{"formula": "Mg2Ti4C3O3", "sg": "P-3m1", "xc": "DFT (r2SCAN)", "D_calc [g/cc]": 4.53, "formation energy ΔEcp relative to the most competing phases [meV per atom]": 27, "cohesive energy [eV per atom]": 6.43, "DOS at EF [per eV per atom]": 0.18}
{"formula": "willemite-II Si3N4", "sg": "I-43d", "xc": "DFT (PBEsol)", "ΔEf [eV per atom]": -1.14, "lab value": "Si3N4 (P63): formation enthalpy = -828 kJ/mol (powder, 298.15 K, fluorine combustion calorimetry)"}
{"formula": "cubic Laves phase YRh2", "xc": "linear response in r2SCAN", "electron-phonon coupling constant λ": 0.29}
{"formula": "rhombohedral lanthanum gallate", "sg": "R-3c", "xc": "r2SCAN, averaged at 300 K", "⟨mh*⟩ [m₀]": 1.52}
{"formula": "NaSnCl3", "sg": "R-3", "xc": "DFT (r2SCAN)", "theoretical minimum direct energy gap [eV]": 4.01}
{"formula": "Pt2TeCl2", "sg": "Ibam", "xc": "hybrid DFT (HSE06)", "theoretical minimum direct energy gap [eV]": 2.01}
{"formula": "Ba4N2ClF", "sg": "R-3m", "xc": "PBEsol, harmonic", "upper edge of the PBEsol phonon spectrum [cm⁻¹]": 420, "largest imaginary phonon frequency from PBEsol (shown as negative, 0 if none) [cm⁻¹]": 0, "lowest ω_opt(Γ) (PBEsol, negative if imaginary) [cm⁻¹]": 22, "average Ba vibrational frequency (PBEsol) [cm⁻¹]": 88, "DFT-PBEsol per-axis ⟨u²⟩^(1/2) of Ba at T = 298 K [Å]": 0.111}
{"formula": "KAg3Se2", "sg": "C2/m", "xc": "r2SCAN+rVV10", "ΔEf [eV per atom]": -0.50}
{"formula": "K2CuGaP2", "sg": "Ibam", "xc": "hybrid DFT (HSE06)", "theoretical minimum direct energy gap [eV]": 1.03}
{"formula": "HgPdCl6", "sg": "P42/m", "case": "no spin", "xc": "r2SCAN+rVV10", "D_calc [g/cc]": 4.62, "cohesive energy [eV per atom]": 2.33}
{"formula": "Pb2InSe2Cl", "sg": "P3m1", "xc": "r2SCAN+rVV10", "D_calc [g/cc]": 6.70, "formation energy ΔEcp relative to the most competing phases [meV per atom]": 64, "cohesive energy [eV per atom]": 3.34}
{"formula": "TiBeSi", "sg": "P-6m2", "xc": "DFT (r2SCAN)", "300 K resistivity of 8-nm-wide square nanowires calculated with the r²SCAN functional [uOhm cm]": 31.5}
{"formula": "Na2PbTeO6", "sg": "R-3", "xc": "hybrid DFT (HSE06)", "volume [Å³/atom]": 12.2}
{"formula": "Zn2GeSe2S2", "sg": "Fmm2", "xc": "r2SCAN with independent particles and HSE06's gap, where absorption reaches 1 per μm", "absorption onset (α = 1 μm⁻¹) [eV]": 3.10}
{"formula": "Sr4Zr3(CN2)10", "sg": "P21212", "xc": "hybrid DFT (HSE06)", "theoretical minimum direct energy gap [eV]": 3.98}
{"formula": "RbTlWO4", "sg": "C2/c", "xc": "DFT (r2SCAN)", "remark": "without LO-TO splitting", "highest optical phonon frequency at Γ [cm⁻¹]": 934}